Simulation summary

MgMnGe [P4/nmm] by r²SCAN => highest phonon frequency 287 cm-1, mean phonon frequency 180 cm-1, Debye temperature of the mean phonon frequency 344 K, widest phonon gap 0 cm-1, zero point energy 33.4 meV/atom, isochoric specific heat at 298 K 0.461 J/(g K)
Ga2Te2Se [Cc], electrons by r2SCAN + SOC => highest power factor over relaxation time (300 K) 23 ×10¹⁰ W/(m K² s), highest power factor over relaxation time (600 K) 56 ×10¹⁰ W/(m K² s), highest power factor over relaxation time (900 K) 83 ×10¹⁰ W/(m K² s)
Zr6RuTe2 [P-62m] by PBEsol + SOC => resistivity rise at 300 K 0.35 % per K, resistivity at 77 K 9.8 μΩ cm, resistivity of 8nm wire along best of three axes at 300 K 30 μΩ cm, current weighted mean free path at 300 K 3.2 nm, Drude lifetime at 300 K 7.4 fs, electronic thermal conductivity by Wiedemann Franz at 300 K 13 W/(m K)
thallous cobaltinitrite [Fm-3] by r2SCAN+U => highest phonon frequency 1441 cm-1, highest longitudinal phonon frequency at gamma 1431 cm-1, mean phonon frequency 483 cm-1, Debye temperature of the mean phonon frequency 926 K, widest phonon gap 494 cm-1, zero point energy 89.8 meV/atom
Zr2Pt2GaSb [I-42d] by r²SCAN => largest longitudinal e 0.23 C/m², largest longitudinal d 1.6 pC/N, largest shear d 2.8 pC/N, size of hydrostatic d 0.0 pC/N, largest longitudinal g 8.7 mV m/N, largest thickness coupling k2 0.1 %
ordered SbTe0.5Se2.5 [Cmcm] by r2SCAN+rVV10 (remark: has imaginary modes; without LO-TO splitting) => top optical phonon 216 cm⁻¹
YPaSe4 [C2/m] by r2SCAN+rVV10 => rms displacement along one axis at 298 K (Y) 0.117 Å, rms displacement along one axis at 298 K (Pa) 0.100 Å, rms displacement along one axis at 298 K (Se) 0.112 Å
Ba2HfO4 [Pbam], p-type transport by r2SCAN + SOC => Seebeck coefficient at 300 K (doping 1e+18 per cm³) 694 μV/K, Seebeck coefficient at 300 K (doping 1e+19 per cm³) 497 μV/K, Seebeck coefficient at 300 K (doping 1e+20 per cm³) 306 μV/K, Seebeck coefficient at 300 K (doping 1e+21 per cm³) 141 μV/K
Ag3Bi3SnS8 [R-3m] by r²SCAN => highest phonon frequency 278 cm-1, mean phonon frequency 140 cm-1, Debye temperature of the mean phonon frequency 269 K, widest phonon gap 0 cm-1, zero point energy 26.0 meV/atom, isochoric specific heat at 298 K 0.269 J/(g K)
GaSi3C3N [Pm] by r²SCAN => energy of formation -0.41 eV per atom
Mg4ZnO5 [C2/m], at 300 K by r²SCAN => lattice thermal conductivity 16 W/(m K), isotopically pure lattice thermal conductivity 17 W/(m K), lattice thermal conductivity in 100 nm grains 9.4 W/(m K), lattice thermal diffusivity 4.8 mm²/s, isochoric heat capacity 3.36 MJ/(m³ K), heat capacity weighted anharmonic linewidth percent of frequency 1.4
demicheleite-(Br) (BiSBr) [Pnma] by r2SCAN+rVV10 => energy of formation -0.66 eV per atom [measured: formation enthalpy -168 kJ/mol (give or take 0.02, at 298 K, from decomposition pressures)]